PET-OMat-S+D3(BJ) (machine-learned potential) run on C6H3Cl3 (C2/c), -1.6% biaxial strain in the (001) plane finished: E_strain = 0.465 meV per atom, mean biaxial stress (tension positive) = -0.278 GPa
r2SCAN meta-GGA run on triclinic Ba2LaRuO6 (P-1) finished: volume = 15.7 Å3/atom [observed: volume = 15.59 Å³/atom (diffraction)]
rVV10 run on tetragonal YFeC2 (P4/nmm) finished: magnetization M = 0.24 Bohr magnetons per atom
rVV10 run on trigonal HfMoS2Te2 (P3m1) (remark: doubtful: the average over energy may be far from the value at the Fermi level itself, and can even change the other way) finished: density of states N(E) averaged over approximately EF ± 0.2 eV = 0.450 states/eV per atom
DFT-LDA run on C8H7SbTe2 (P21), -1% biaxial strain in the (001) plane finished: computed bandgap energy = 0.50 eV
PET-MAD-S 1.6 (machine-learned potential) run on tetragonal PdNiInSn (P4mm), uniaxial strain ε = -3.6% along [001] finished: volume = 17.4 Å3/atom
rSCAN run on HfMnC (P-62m) finished: density of states N(E) averaged over approximately EF ± 0.2 eV = 0.422 states/eV per atom
DFT (PBEsol) run on rhombohedral Sr3Cr2S8 (R-3m) finished: volume = 22.5 Å3/atom
HSE06 hybrid DFT run on rhombohedral Rh3Sn4 (R-3m) finished: density of states N(E) averaged over approximately EF ± 0.2 eV = 0.599 states/eV per atom
PBEsol+DMFT run on tetragonal Ba2FeMoO6 (P4/mmm) finished: largest paramagnetic-state d-shell local moment at long times = 4.668 μB, largest unscreened (instantaneous) d-shell local moment = 4.704 μB
mTASK run on trigonal CdSnS (P3m1), +2.4% equibiaxial strain in (0001) finished: density of states N(E) averaged over approximately EF ± 0.2 eV = 0.265 states/eV per atom, ⟨vF⟩ = 6.973 10⁵ m/s
RPA@r2SCAN run on cubic CsBaHgBi (F-43m) finished: formation energy = -0.65 eV/atom
r2SCAN+rVV10 run on hexagonal TiSe2 (P63mc) finished: density of states N(E) averaged over approximately EF ± 0.2 eV = 0.265 states/eV per atom, E − E_1T = 5.84 meV per atom
PET-OMat-S (machine-learned potential) run on Ti4Mn3Fe (P4/mmm), +1% biaxial strain in the (100) plane finished: E_strain = 2.498 meV per atom, mean biaxial stress (tension positive) = 2.975 GPa
N12 run on monoclinic C6Br6 (P21/c), (100) in-plane biaxial strain of +1.5%, no out-of-plane cell relaxation finished: hole eff. mass (directional harmonic avg.) = 2.628 m0
rSCAN run on Al2B4PAs5 (Cm) (remark: doubtful: it includes the strain energy of another functional's geometry) finished: formation energy = -0.12 eV/atom